Computed values

Cu₂Bi₂Al₂S₃Cl₈ (P6₃/m), substitutional antimony on the bismuth site, 1 in 4 / LDA / calculated maximum bandgap in the neighbourhood of the Fermi energy: 1.169 eV / calculated E_gap (HOMO-LUMO): 1.169 eV
Cs₂FCl (R3̄m), under -1.2% of biaxial strain in the (0001) plane (on the ordered crystal's own axes) / PBEsol / calculated maximum bandgap in the neighbourhood of the Fermi energy: 5.014 eV / calculated E_gap (HOMO-LUMO): 5.014 eV
MoSSe, Ta substituting for Mo in a sheet, 1 in 12 / HSEsol / calculated maximum bandgap in the neighbourhood of the Fermi energy: 1.326 eV / calculated E_gap (HOMO-LUMO): 0.375 eV / net μ_spin per cell: 1 μB / largest local spin magnetic moment μ_spin: 0.108 μB
magnesium cadmium zinc oxide Mg₂CdZn₃O₆ (R3), neutral vacancy on the magnesium sublattice (site 2 of 2), 24-atom cell / r2SCAN / calculated maximum bandgap in the neighbourhood of the Fermi energy: 1.522 eV / calculated E_gap (HOMO-LUMO): 0.000 eV
ordered In₀.₅Ga₀.₅N (P3m1), substitutional phosphorus on the nitrogen site (site 2 of 6), 1 in 18 / HSE06 / calculated maximum bandgap in the neighbourhood of the Fermi energy: 0.418 eV / calculated E_gap (HOMO-LUMO): 0.418 eV [measured: In0.5Ga0.5N (alloy, wurtzite, P63mc): band gap 1.75 eV (film, 295 K, optical absorption)]
Ge₃BrI₅ (P3m1), substitutional indium on the germanium site (site 2 of 3), 8.33% In / HSEsol / calculated maximum bandgap in the neighbourhood of the Fermi energy: 0.784 eV / calculated E_gap (HOMO-LUMO): 0.000 eV
MoSeTe (P3̄m1) / HSE06@PBE / calculated maximum bandgap in the neighbourhood of the Fermi energy: 0.811 eV / calculated E_gap (HOMO-LUMO): 0.811 eV
ordered Ge₀.₂₅Si₀.₇₅O₂ (P4̄), neutral vacancy on the silicon sublattice (site 1 of 2), 24-atom cell / HSE06@PBE / calculated maximum bandgap in the neighbourhood of the Fermi energy: 2.670 eV / calculated E_gap (HOMO-LUMO): 2.327 eV / net μ_spin per cell: 4 μB / largest local spin magnetic moment μ_spin: 0.566 μB
InGa7N8 (P3m1) / HSE06@PBE / calculated maximum bandgap in the neighbourhood of the Fermi energy: 2.111 eV / calculated E_gap (HOMO-LUMO): 2.111 eV
sodium mercury phosphide Na₄HgP₂ (R3̄m), neutral native phosphorus interstitial, 28-atom cell / PBEsol / calculated maximum bandgap in the neighbourhood of the Fermi energy: 0.251 eV / calculated E_gap (HOMO-LUMO): 0.251 eV
Ga2AlPAs2 (Pm), Mg substituting for Al (next to 3 As and 1 P), 1 in 4 / PBE / calculated maximum bandgap in the neighbourhood of the Fermi energy: 0.788 eV / calculated E_gap (HOMO-LUMO): 0.000 eV
ordered Hf₀.₅Zr₀.₅SiO₄ (I4̄m2), neutral zirconium on the hafnium site, 48-atom cell / PBEsol / calculated maximum bandgap in the neighbourhood of the Fermi energy: 4.776 eV / calculated E_gap (HOMO-LUMO): 4.776 eV
AlBN₂, two-dimensional structure / LDA / calculated maximum bandgap in the neighbourhood of the Fermi energy: 3.323 eV / calculated E_gap (HOMO-LUMO): 3.323 eV
ordered Sc₀.₅In₀.₅N (R3̄m), neutral indium on the scandium site, 28-atom cell / PBEsol / calculated maximum bandgap in the neighbourhood of the Fermi energy: 1.845 eV / calculated E_gap (HOMO-LUMO): 1.845 eV
ScInYGaN₄ (P2/m), neutral indium on the scandium site, 32-atom cell / BLYP / calculated maximum bandgap in the neighbourhood of the Fermi energy: 0.324 eV / calculated E_gap (HOMO-LUMO): 0.324 eV
ordered InGa₀.₅Al₀.₅O₃ (P6̄m2) / HSE06 / calculated maximum bandgap in the neighbourhood of the Fermi energy: 3.549 eV / calculated E_gap (HOMO-LUMO): 3.549 eV